Computed values

Crystal	Space group	System	Functional	Remark	Result	experiment
ordered Ta0.5Nb0.5C	#187	-	PET-MAD-S 1.6 (machine-learned potential)	-	GH 82.79 GPa; VRH Young's modulus 221.5 GPa; C11 403.1 GPa; C12 116.5 GPa; C13 114.8 GPa; C33 571.4 GPa	-
Li2BiNbO6	R3	+2% biaxial strain in the (10-10) plane	HSE06@PBE	-	calculated Eg 2.47 eV	-
Ge5S3Te2	R-3m	-	vdW-DF-cx	-	formation energy per atom -0.29 eV/atom	-
MgO2	#205	+0.5% (110) biaxial strain	DFT-LDA	-	lowest optical phonon frequency at Γ (imaginary shown as negative) 219.3 cm⁻¹; average high-frequency dielectric constant 3.012; zero-frequency electronic refractive index (directional average) 1.735	-
TiO2(B)	C2/m	-2% uniaxial strain along [010]	GFN1-xTB (tight binding)	-	mean atomic volume 10.5 Å^3/atom	unstrained TiO2 (P42/mnm): volume 10.39 Å³/atom (diffraction)
ordered Ga0.5Al0.5N	#123	+1.6% (001) biaxial strain	DFT-LDA	-	strain energy Es 6.013 meV atom⁻¹; mean biaxial stress (tension positive) 6.655 GPa	-
wurtzite AlP	-	-	GFN1-xTB (tight binding)	-	C44 30.64 GPa; Poisson's ratio (Voigt–Reuss–Hill average) 0.271; HV (empirical estimate) 5.580 GPa; speed of sound (longitudinal, polycrystalline) 7.252 km s⁻¹; transverse sound velocity vt of the polycrystalline aggregate 4.064 km s⁻¹; θD from elastic constants 484.2 K	AlP (F-43m): Debye temperature 687 K (300 K); AlP (zincblende, F-43m): Vickers hardness 9.4 GPa
RuGe2	#64	-	DFT (PBEsol)	-	density of states N(E) averaged over approximately EF ± 0.4 eV 0.591 states/eV per atom	-
Mo3ReS8	#44	+2% (001) biaxial strain	GFN1-xTB (tight binding)	doubtful: it relaxed to a cell whose proportions differ from the given one's by over 8%	mean atomic volume 18.3 Å^3/atom	-
Cd4Zn2S5Te	#156	-	PET-OMAD-S (machine-learned potential)	without LO-TO splitting	highest optical phonon frequency at Γ 323 cm⁻¹	-
Ir2Hg2O7	#227	-	DFT (PBE)	-	mean atomic volume 12.5 Å^3/atom	-
Li2C3	C2/m	-	DFT (PBE)	-	mean atomic volume 9.6 Å^3/atom	-
GeO2	Fddd	-	DFT (PBEsol)	-	hole effective mass (harmonic mean over directions) 2.422 m_0	-
rock-salt SiC	#225	-	GFN1-xTB (tight binding)	-	calculated smallest valence-to-conduction band gap at the same k-point 6.025 eV	SiC (cubic, F-43m): smallest direct gap 6.0 eV (300 K)
NbW2Mo	#10	-	DFT (PBE)	-	lowest optical phonon frequency at Γ (imaginary shown as negative) 143.0 cm⁻¹	-
LaFeO3	#221	under an applied pressure of 3 GPa	DFT-LDA	-	net magnetic moment μ 0.59 μB/atom	LaFeO3 (orthorhombic perovskite, Pnma) at ambient pressure: saturation moment per atom 0.0088 μB (single crystal, in a saturating field, weak ferromagnetic moment of canted antiferromagnet)
K2CaH2Br2	P4/mmm	-	rSCAN	-	calculated Eg 3.97 eV	-
rhombohedral Al4C3	-	+3.6% (11-20) biaxial strain	DFT (PBEsol)	-	strain energy Es 31.86 meV atom⁻¹; mean biaxial stress (tension positive) 11.55 GPa	-
GeSSe	-	two-dimensional crystal, +1% equibiaxial in-plane strain	HSE06 hybrid DFT	-	calculated smallest valence-to-conduction band gap at the same k-point 1.420 eV	-
InScO3	#146	-	MS2	-	calculated smallest valence-to-conduction band gap at the same k-point 3.443 eV	-
MgMnSe2	#164	-	PBE+U	not the ground state	maximum spin magnetic moment on a single atom 4.462 Bohr magnetons	-
CdHgTe2	P3m1	-	DFT (PBEsol)	-	mean atomic volume 34.2 Å^3/atom	-
ordered Sn0.5Ge0.5O	#36	-	HSE06@PBE	-	calculated Eg 2.27 eV	-
Ti3Co3Ge2Si	P-6	-	LAK	doubtful: it includes the strain energy of another functional's geometry	formation energy per atom -0.46 eV/atom	-
WMoN3F3	Cm	-	MS2	-	density of states N(E) averaged over approximately EF ± 0.2 eV 0.378 states/eV per atom	-
ordered Zr0.5Ti0.5Si	#47	under an applied pressure of 16 GPa	LDA (VWN)	-	density of states N(E) averaged over approximately EF ± 0.2 eV 0.484 states/eV per atom; mean carrier speed at the Fermi energy 5.242 10⁵ m/s	-
LiNi2Sn	Fm-3m	+1% biaxial strain in the (110) plane	r2SCAN meta-GGA	-	calculated Eg 0.00 eV	-
InAlO3	#8	-	DFT (PBEsol)	-	formation energy per atom -2.19 eV/atom	-
AlPb2NbO6	#38	Amm2 configuration, 67% heteroatomic pairs	r2SCAN meta-GGA	-	hole effective mass (harmonic mean over directions) 0.566 m_0; energy difference ΔE with respect to the Pmm2 ordered configuration 18.69 meV atom⁻¹	-
L21 MnNi2Ge	-	-	PET-OMat-S (machine-learned potential)	-	mean atomic volume 12.1 Å^3/atom	-
Sr2ScTaO6	#38	[001]–[100] shear strain: +3.6%	vdW-DF	doubtful	hole effective mass (harmonic mean over directions) 1.488 m_0	-
EuHfP2	R-3m	at 1.5 GPa	MACE-MPA-0 (machine-learned potential)	-	mean atomic volume 21.2 Å^3/atom	-